Q: What does r2SCAN+D3(BJ) give for BaP₂O₄H₄ (space group P2/c, #13)?
A: The cell parameter a is 8.071 Å, the b-axis lattice constant is 6.117 Å and the c-axis lattice parameter is 6.257 Å.

Q: What does DFT-r2SCAN give for Zn replacing Ni (Zn(Ni)) in Al₃Ni (space group Pmmm, #47) (1 in every 8 substituted)?
A: The cell parameter a is 2.769 Å, the b-axis lattice constant is 3.706 Å, the c-axis lattice parameter is 5.449 Å, the mean dopant–neighbour distance over the 12 closest atoms is 2.721 Å and the volume change per atom is 1.660 %.

Task: estimate the DFT-r2SCAN result for Ir replacing Ge (Ir(Ge)) in LT-PtTiGe (1 in every 8 substituted).
Answer: cell parameter a 5.964 Å, mean dopant–neighbour distance over the 4 closest atoms 2.658 Å and volume change per atom 0.713 %

Task: estimate the HSE06+D3 result for Cl replacing O (Cl(O)) (1-fold site) in SeO₂ (space group P2₁2₁2₁, #19) (1 in every 16 substituted).
Answer: cell parameter a 4.375 Å, b-axis lattice constant 5.746 Å, c-axis lattice parameter 8.239 Å, mean nearest-neighbor distance d_NN of the dopant site 2.239 Å and volume change per atom 12.10 %

Task: estimate the DFT-r2SCAN result for S replacing C (S(C)) (site 6 of 7) in 21R-SiC (doped with 14.3% sulfur).
Answer: cell parameter a 3.089 Å, c-axis lattice parameter 56.85 Å, mean dopant–neighbour distance over the 4 closest atoms 2.355 Å and volume change per atom 8.232 %

Q: What does DFT-PBEsol give for Cu₂Ba₂PAs (space group Amm2, #38)?
A: The cell parameter a is 9.166 Å, the b-axis lattice constant is 4.219 Å, the c-axis lattice parameter is 7.319 Å, the volumetric mass density is 5.957 g/cm^3, the ⟨d_NN⟩ is 2.729 Å and the average nearest-neighbor distance around As (CN = 3) is 2.438 Å.

Q: What does DFT-r2SCAN give for W replacing Bi (W(Bi)) in BiSc₂S (space group R3̄m, #166) (1 in every 7 substituted)?
A: The cell parameter a is 3.748 Å, the c-axis lattice parameter is 21.07 Å and the volume change per atom is -2.670 %.

Q: What does DFT-r2SCAN give for Fe substituting for Si in HfNi2Si2 (space group I4/mmm) (1 in 10)?
A: The cell parameter a is 3.719 Å, the c-axis lattice parameter is 9.692 Å, the mean dopant–neighbour distance over the 5 closest atoms is 2.295 Å and the volume change per atom is 0.449 %.

Task: estimate the DFT-r2SCAN result for Ga₂CoRu (space group Fm3̄m, #225).
Answer: cell parameter a 5.859 Å, volumetric mass density 9.891 g/cm^3, ⟨d_NN⟩ 2.537 Å and shortest nearest-neighbor distance 2.537 Å

Task: estimate the DFT-r2SCAN result for Ga replacing Al (Ga(Al)) in L21 AlCo₂Zr (1 in every 8 substituted).
Answer: cell parameter a 6.042 Å, mean dopant–neighbour distance over the 8 closest atoms 2.630 Å and volume change per atom -0.115 %

Q: What does DFT-HSE06 give for CuPdBiSe3 (space group P212121)?
A: The cell parameter a is 5.199 Å, the b-axis lattice constant is 8.040 Å, the c-axis lattice parameter is 13.57 Å, the volumetric mass density is 7.213 g/cm^3, the ⟨d_NN⟩ is 2.476 Å and the shortest nearest-neighbor distance is 2.411 Å.
Experimentally, CuPdBiSe3 (P212121) has a = 5.005, b = 7.992, c = 13.597 Å (diffraction, on the paper's own axes).

Q: What does r2SCAN+rVV10 give for Pt replacing Sn (Pt(Sn)) in SnSb₂Te₄ (space group R3̄m, #166) (1 in every 4 substituted)?
A: The cell parameter a is 4.291 Å, the c-axis lattice parameter is 41.10 Å, the mean dopant–neighbour distance over the 6 closest atoms is 2.833 Å and the volume change per atom is -4.192 %.

Task: estimate the DFT-r2SCAN result for IrBa (space group P6₃/mmc, #194).
Answer: cell parameter a 4.390 Å and c-axis lattice parameter 18.11 Å

Task: estimate the r2SCAN+D3(BJ) result for PoBiBr (space group P3m1).
Answer: cell parameter a 4.347 Å, c-axis lattice parameter 6.575 Å, volumetric mass density 7.683 g/cm^3, ⟨d_NN⟩ 3.110 Å and mean interlayer distance 6.575 Å

Q: What does DFT-r2SCAN give for AuMgCa₂ (space group P4/mmm, #123)?
A: The cell parameter a is 3.635 Å and the c-axis lattice parameter is 8.261 Å.

Q: What does DFT-r2SCAN give for AlGaIn₄N₆ (space group P3, #143)?
A: The cell parameter a is 5.896 Å and the c-axis lattice parameter is 5.534 Å.

Task: estimate the r2SCAN+rVV10 result for Sb replacing Sn (Sb(Sn)) (3-fold site) in Sn₃O₄ (space group P2₁/c, #14) (1 in every 12 substituted).
Answer: cell parameter a 8.078 Å, b-axis lattice constant 4.795 Å, c-axis lattice parameter 5.747 Å, mean dopant–neighbour distance over the 3 closest atoms 2.023 Å and volume change per atom -2.328 %

Task: estimate the DFT-r2SCAN result for Pt substituting for Ru (4-fold site) in Y3Ru3Ga8 (space group C2/m) (1 in 6).
Answer: cell parameter a 13.15 Å, b-axis lattice constant 9.682 Å, c-axis lattice parameter 4.168 Å, mean dopant–neighbour distance over the 4 closest atoms 2.597 Å and volume change per atom -0.068 %

Task: estimate the DFT-r2SCAN result for Na replacing Pd (Na(Pd)) in delafossite CoPdO₂ (1 in every 7 substituted).
Answer: cell parameter a 2.833 Å, c-axis lattice parameter 17.85 Å, mean dopant–neighbour distance over the 2 closest atoms 2.089 Å and volume change per atom 1.087 %

Task: estimate the DFT-r2SCAN result for Zn₄Sr₂GeSi₃ (space group P4̄m2, #115).
Answer: cell parameter a 4.295 Å and c-axis lattice parameter 10.49 Å

Q: What does DFT-r2SCAN give for Sr₄Se₃ (space group C2/m, #12)?
A: The cell parameter a is 7.633 Å, the b-axis lattice constant is 4.412 Å, the c-axis lattice parameter is 14.71 Å, the volumetric mass density is 3.997 g/cm^3, the ⟨d_NN⟩ is 3.126 Å and the average nearest-neighbor distance around Se (CN = 6) is 3.130 Å.

Q: What does DFT-r2SCAN give for GaIr₂LaGe (space group P4/nmm, #129)?
A: The cell parameter a is 4.224 Å, the c-axis lattice parameter is 10.50 Å, the volumetric mass density is 11.80 g/cm^3, the ⟨d_NN⟩ is 2.648 Å and the shortest nearest-neighbor distance is 2.493 Å.

Q: What does DFT-r2SCAN give for C replacing O (C(O)) in Nb₆O (space group C2/m, #12) (1 in every 4 substituted)?
A: The cell parameter a is 4.904 Å, the b-axis lattice constant is 9.657 Å, the c-axis lattice parameter is 4.904 Å, the mean dopant–neighbour distance over the 6 closest atoms is 2.184 Å and the volume change per atom is 0.351 %.

Q: What does DFT-HSE06 give for C replacing O (C(O)) in double perovskite La₂MgGeO₆ (doped with 16.7% carbon)?
A: The cell parameter a is 5.618 Å, the c-axis lattice parameter is 13.67 Å, the mean dopant–neighbour distance over the 2 closest atoms is 2.099 Å and the volume change per atom is 6.572 %.